Formula  Space group  Method  Remark  Bulk over shear modulus  Longitudinal sound speed [km/s]  Transverse sound speed [km/s]  Mean sound speed [km/s]  Debye temperature [K]  Minimum lattice thermal conductivity [W/(m K)]  measured
Ag2 In2 La1 Mg2  R3̄m  r2SCAN  metallic, and in good metals electrons carry most of the heat  2.30  3.78  1.98  2.22  230  0.53  -
Ba3ZnTa2O9  P-3m1  r2SCAN  -  2.07  5.62  3.05  3.40  423  1.1  Debye temperature = 339 K (polycrystal, calorimetric, T^3 fit of the heat capacity)
As2 Cd2 Sr1  P3̄m1  r²SCAN+rVV10  -  1.70  4.04  2.32  2.58  261  0.56  -
Bi1 Ca2 Hf1 O6  R3  r2SCAN  -  2.16  5.67  3.03  3.39  419  1.1  -
C12H11IN2S  Cc  r²SCAN+rVV10  -  2.62  3.04  1.53  1.72  228  0.68  -
Ga1 K3 Se3  P2₁/c  r²SCAN+rVV10  -  2.96  2.93  1.41  1.59  152  0.33  -
Tutton salt Tl₂Cu(SeO₄)₂·6H₂O  -  r2SCAN  -  2.87  3.04  1.48  1.67  220  0.66  -
AuI  P42/ncm  r²SCAN+rVV10  -  2.27  1.84  0.97  1.08  102  0.21  -
Al1 Ga5 In1  P4/mmm  r2SCAN  metallic, and in good metals electrons carry most of the heat  5.28  3.34  1.30  1.47  162  0.45  -
Al2 Ga1 La1  Ama2  r2SCAN  metallic, and in good metals electrons carry most of the heat  1.54  5.02  2.96  3.28  348  0.77  -
monoclinic RhBi₂  -  r2SCAN  metallic, and in good metals electrons carry most of the heat  2.08  3.61  1.96  2.18  223  0.49  -
ZnGa2TeSe3  P1  r²SCAN+rVV10  -  1.68  3.87  2.23  2.47  251  0.54  -